Simulation summary

r²SCAN run on Pt₃Te₂Se₄ (C2/m, no. 12) finished: lowest plasma frequency of any direction = 2.60 eV, highest plasma frequency of any direction = 2.93 eV, root-mean-square Fermi velocity = 4.39 10⁵ m/s, resistivity times mean free path = 30.1 10⁻¹⁶ Ω m², resistivity times mean free path, along the best axis = 28.8 10⁻¹⁶ Ω m², resistivity times mean free path, along the worst axis = 31.9 10⁻¹⁶ Ω m²
r2SCAN+rVV10 run on SrZnOSe (P63mc) finished: volume = 20.4 Å³ per atom
HSE06 run on LiCd₂InTe₄ (I4̄2m, no. 121) finished: magnetic moment = 0.00 μB per atom
r²SCAN run on half-Heusler GdAuPb finished: formation energy = -0.79 eV per atom
a constant relaxation time in r2SCAN with spin-orbit coupling run on CsInBiSb (C2/m, no. 12), temperature: 300 finished: Seebeck coefficient without doping at 300 K = -94 μV/K
r2SCAN+rVV10 run on Ti₂RuBeP₂ (Pmc2₁, no. 26) finished: volume = 12.7 Å³ per atom
r²SCAN run on OsPt₄InSi (P4/mmm, no. 123) finished: volume = 15.7 Å³ per atom
HSE06 run on SrSe₁₁O₂₃ (Pc, no. 7) finished: computed least direct gap = 4.71 eV
r²SCAN run on Mg₂AlCr₃O₈ (R3̄m, no. 166) finished: density = 4.22 g/cm³, energy above competing phases = 3 meV/atom, cohesive energy = 5.66 eV/atom
r²SCAN run on LaGaGe₂ (P3̄m1, no. 164) finished: density = 6.33 g/cm³, energy above competing phases = 57 meV/atom, cohesive energy = 4.21 eV/atom, states at Fermi level = 0.53 per eV per atom
r2SCAN+U run on Fe₆OF₁₁ (Amm2, no. 38) finished: largest atomic moment = 3.97 μB, magnetisation = 0.05 T, lead of parallel spins over the best other order = -46 meV per magnetic atom
HSE06 run on BaSrPb (F4̄3m, no. 216) finished: computed least direct gap = 0.68 eV
GGA-PBE run on Cu₂MnSiS₄ (Pmn2₁, no. 31) finished: formation energy = -0.51 eV per atom
r2SCAN+U run on MnHf₂Cl₆ (P3̄m1, no. 164) finished: computed band gap = 0.55 eV
r²SCAN run on Na₃TiOF₅ (P2₁, no. 4) finished: shear modulus = 27 GPa, Young's modulus = 69 GPa
GGA-PBEsol run on vulcanite (CuTe) (Pmmn, no. 59) finished: formation energy = -0.05 eV per atom; vs measured: formation enthalpy -23.19 kJ/mol (powder, 298 K, high-speed emf)
GGA-PBE run on Au₂CrO₄ (I4₁/a, no. 88) finished: volume = 67.3 Å³ per atom
r²SCAN run on Ca3CoB (P4/nmm) finished: largest atomic moment = 0.18 μB, magnetisation = 0.00 T, size of the spin polarisation at Fermi level = 0.0 %, lead of parallel spins over the best other order = -44 meV per magnetic atom
r²SCAN run on LiInTe₂ (I4/mcm, no. 140) finished: density = 5.20 g/cm³, energy above competing phases = 153 meV/atom, cohesive energy = 2.76 eV/atom; vs measured: LiInTe2 (tetragonal, I-42d): density 4.87 g/cm³
r²SCAN run on KCo2Se2 (I4/mmm) finished: density = 5.02 g/cm³, energy above competing phases = 21 meV/atom, cohesive energy = 3.68 eV/atom, states at Fermi level = 0.42 per eV per atom
r2SCAN+U run on Sr₃Co₂O₆ (C2/c, no. 15) finished: magnetic moment = 0.00 μB per atom; vs measured: Sr3Co2O6 (R-3c): saturation moment per atom 0.4091 μB (powder, in a saturating field, SQUID magnetometry)
HSE06 run on ordered Mg₀.₂₅Cd₀.₅Zn₀.₂₅Po (I4̄2m, no. 121) finished: computed band gap = 0.67 eV
r²SCAN run on La₂CuTiO₆ (P1̄, no. 2) finished: largest atomic moment = 0.67 μB, magnetisation = 0.00 T, lead of parallel spins over the best other order = -10 meV per magnetic atom
r²SCAN run on Ba₂AuGe₃ (Fmmm, no. 69) finished: magnetic moment = 0.00 μB per atom